monoclinic Mg6SSe2Te3 in Pm was studied in DFT (PBEsol) (remark: without LO-TO splitting), where its maximum zone-center phonon frequency (no LO-TO splitting) equals 328 cm⁻¹.
Within GFN1-xTB (tight binding), monoclinic ordered Ge0.125Si0.875 in Cm ((001) biaxial strain, ε = -2.4%) (remark: without LO-TO splitting) is found to have a maximum zone-center phonon frequency (no LO-TO splitting) of 470 cm⁻¹.
Within PET-OMAD-S (machine-learned potential), monoclinic V2Al3 in C2/m (remark: without LO-TO splitting) is found to have a maximum zone-center phonon frequency (no LO-TO splitting) of 371 cm⁻¹.
Within Tersoff (force field), monoclinic ordered Ge0.625Si0.375 in Pm ((001) plane strained biaxially by +3.6%, remaining dimensions unchanged) (remark: without LO-TO splitting) is found to have a maximum zone-center phonon frequency (no LO-TO splitting) of 411 cm⁻¹.
Within DFT (PBEsol), rhombohedral In4NP3 in R3m ((0001) biaxial strain, ε = +1%) (remark: without LO-TO splitting) is found to have a maximum zone-center phonon frequency (no LO-TO splitting) of 490 cm⁻¹.
zinc-blende MgSe in F-43m (under 0.5 GPa) was studied in DFT (PBEsol) (remark: without LO-TO splitting), where its maximum zone-center phonon frequency (no LO-TO splitting) equals 275 cm⁻¹.
orthorhombic CoGe in Pnma ((010) biaxial strain, ε = -2%) was studied in PET-OMAD-S (machine-learned potential) (remark: without LO-TO splitting), where its maximum zone-center phonon frequency (no LO-TO splitting) equals 307 cm⁻¹.
triclinic Sr2MgWO6 in P-1 was studied in PET-OMAD-S (machine-learned potential) (remark: without LO-TO splitting), where its maximum zone-center phonon frequency (no LO-TO splitting) equals 837 cm⁻¹. In the lab, Sr2MgWO6 (I4/m) shows a highest zone-centre phonon of 857 cm⁻¹ (powder, Raman).
Within DFT (PBEsol), monoclinic Ga4SiO8 in C2/m ((001) plane strained biaxially by +4.5%, remaining dimensions unchanged) (remark: without LO-TO splitting) is found to have a maximum zone-center phonon frequency (no LO-TO splitting) of 778 cm⁻¹.
BaRh2Cu in R-3m was studied in HSE06 hybrid DFT (remark: without LO-TO splitting), where its maximum zone-center phonon frequency (no LO-TO splitting) equals 227 cm⁻¹.
Within DFT (PBEsol), tetragonal Y3Au2In in P4/mmm ((100) biaxial strain, ε = +2%) (remark: without LO-TO splitting) is found to have a maximum zone-center phonon frequency (no LO-TO splitting) of 160 cm⁻¹.
Within PET-OMat-S+D3(BJ) (machine-learned potential), Sn3PtS6Se2 in P3m1 (+1.2% uniaxial strain along [11-20]) (remark: without LO-TO splitting) is found to have a maximum zone-center phonon frequency (no LO-TO splitting) of 345 cm⁻¹.